Calculated properties

1. rhombohedral zirconium titanium nitride (Zr<sub>3</sub>TiN<sub>4</sub>) [R-3m], substitutional Sc impurity at the Zr site (site 2 of 2), 1/12 substitution: DFT-PBE unit-cell edge length a 3.195 Å, unit-cell parameter c 31.16 Å, mean distance between the dopant and its 6 nearest neighbours 2.260 Å, volumetric strain based on volume per atom -0.395 %
2. LaB2O4Cl [P-1], N substituting for O (site 3 of 4), 1 in 16: DFT-PBEsol unit-cell edge length a 4.224 Å, b-axis lattice constant 6.615 Å, unit-cell parameter c 8.083 Å, average distance from the dopant site to its nearest neighbor 1.389 Å, volumetric strain based on volume per atom 0.428 %
3. tetragonal intermetallic TaWMo [I4mm]: DFT-PBEsol unit-cell edge length a 3.176 Å, unit-cell parameter c 9.583 Å, D<sub>calc</sub> 15.83 g/cm^3, average nearest-neighbor distance 2.732 Å, shortest interatomic distance 2.714 Å
4. MoP [P-6m2], Se substituting for P, under -0.8% of biaxial strain in the (0001) plane, 12.5% Se: DFT-PBE unit-cell edge length a 3.215 Å, unit-cell parameter c 3.237 Å, mean distance between the dopant and its 6 nearest neighbours 2.516 Å, volumetric strain based on volume per atom 0.899 %
5. trigonal Al<sub>2</sub>AsSb [P3m1]: DFT-PBEsol unit-cell edge length a 4.171 Å, unit-cell parameter c 20.64 Å
6. monoclinic AlBN<sub>2</sub> [Cm], substitutional S impurity at the N site (4-fold site), 1/16 substitution: rev-vdW-DF2 unit-cell edge length a 5.848 Å, b-axis lattice constant 2.732 Å, unit-cell parameter c 4.946 Å, average distance from the dopant site to its nearest neighbor 1.872 Å, volumetric strain based on volume per atom 4.704 %
7. cotunnite-type CaH<sub>2</sub> [Pnma], substitutional La impurity at the Ca site, 1/8 substitution: DFT-PBEsol unit-cell edge length a 5.798 Å, b-axis lattice constant 3.608 Å, unit-cell parameter c 6.735 Å, mean distance between the dopant and its 9 nearest neighbours 2.416 Å, volumetric strain based on volume per atom 2.840 %
8. BAs [P-6m2]: rev-vdW-DF2 unit-cell edge length a 3.388 Å, unit-cell parameter c 7.374 Å
9. alpha-CdSO4: DFT-PBE unit-cell edge length a 6.571 Å, b-axis lattice constant 4.870 Å, unit-cell parameter c 4.898 Å, D<sub>calc</sub> 4.418 g/cm^3, average nearest-neighbor distance 1.624 Å, shortest interatomic distance 1.483 Å; vs experiment: a = 6.558, b = 4.698, c = 4.719 Å (diffraction, on the paper's own axes), density = 4.691 g/cm³ (orthorhombic)
10. In4P3As [R3m], Ga substituting for In (site 4 of 4), 1 in 16: DFT-r2SCAN unit-cell edge length a 4.191 Å, unit-cell parameter c 41.07 Å, mean distance between the dopant and its 4 nearest neighbours 2.428 Å, volumetric strain based on volume per atom -1.410 %
11. CdHg6Se2Te5 [R3m], Sb substituting for Te (site 5 of 5), 20% Sb: DFT-PBE unit-cell edge length a 4.587 Å, unit-cell parameter c 80.12 Å, mean distance between the dopant and its 4 nearest neighbours 2.837 Å, volumetric strain based on volume per atom -0.809 %
12. ReO3 [P6322], V substituting for Re, under +1.5% of biaxial strain in the (0001) plane, 1 in 6: DFT-PBEsol unit-cell edge length a 4.920 Å, unit-cell parameter c 4.377 Å, mean distance between the dopant and its 6 nearest neighbours 1.888 Å, volumetric strain based on volume per atom -0.471 %
13. orthorhombic AlOCl [Pmmn], substitutional F impurity at the O site, 1/8 substitution: r²SCAN+D3(BJ) unit-cell edge length a 3.166 Å, b-axis lattice constant 3.519 Å, unit-cell parameter c 8.121 Å, mean distance between the dopant and its 4 nearest neighbours 2.226 Å, volumetric strain based on volume per atom 3.164 %
14. trigonal Ti<sub>2</sub>C [R-3m]: DFT-PBEsol unit-cell edge length a 3.053 Å, unit-cell parameter c 14.31 Å, D<sub>calc</sub> 4.646 g/cm^3, average nearest-neighbor distance 2.095 Å, shortest interatomic distance 2.095 Å
15. trigonal Cd<sub>3</sub>S<sub>2</sub>Se [P-3m1]: DFT-r2SCAN unit-cell edge length a 3.911 Å, unit-cell parameter c 9.581 Å
16. K2NiO2 [I4/mmm], H substituting for O, under -1% of biaxial strain in the (001) plane, 1 in 10: DFT-PBEsol unit-cell edge length a 3.879 Å, unit-cell parameter c 12.65 Å, average distance from the dopant site to its nearest neighbor 1.578 Å, volumetric strain based on volume per atom -0.370 %
17. rock-salt AgCl [Fm-3m]: DFT-r2SCAN unit-cell edge length a 5.541 Å, D<sub>calc</sub> 5.596 g/cm^3, average nearest-neighbor distance 2.770 Å, shortest interatomic distance 2.770 Å; vs experiment: a = 5.547 Å (sodium chloride structure), density = 5.6 g/cm³ (cerargyrite)
18. TiO2 [Cmmm], under +3% of biaxial strain in the (110) plane: DFT (LDA) unit-cell edge length a 6.350 Å, b-axis lattice constant 6.634 Å, unit-cell parameter c 3.011 Å
19. trigonal cadmium zinc sulfide (CdZnS<sub>2</sub>) [P3m1]: DFT-PBE unit-cell edge length a 4.002 Å, unit-cell parameter c 6.616 Å
20. WMoGeSi3 [P21/m]: DFT-PBE unit-cell edge length a 4.605 Å, b-axis lattice constant 4.602 Å, unit-cell parameter c 7.975 Å
21. Al<sub>4</sub>Te<sub>2</sub>SeS, substitutional As impurity at the S site in a sheet, 1/4 substitution: DFT-PBEsol unit-cell edge length a 3.870 Å, b-axis lattice constant 6.709 Å, z<sub>max</sub> − z<sub>min</sub> of the atomic positions 5.096 Å, mean distance between the dopant and its 3 nearest neighbours 2.470 Å, relative variation of the area per atom 1.433 %
22. SnPb3Se4 [Pm-3m]: DFT-PBEsol unit-cell edge length a 6.068 Å, D<sub>calc</sub> 7.848 g/cm^3, average nearest-neighbor distance 3.034 Å, average distance between Pb and its 6 nearest neighbours 3.034 Å
23. Cd2InVAs4 [I-4]: DFT-PBE unit-cell edge length a 6.093 Å, unit-cell parameter c 11.74 Å
24. Heusler NbNi<sub>2</sub>Al, substitutional Mn impurity at the Nb site, 1/8 substitution: DFT-PBEsol unit-cell edge length a 5.905 Å, mean distance between the dopant and its 8 nearest neighbours 2.565 Å, volumetric strain based on volume per atom -0.980 %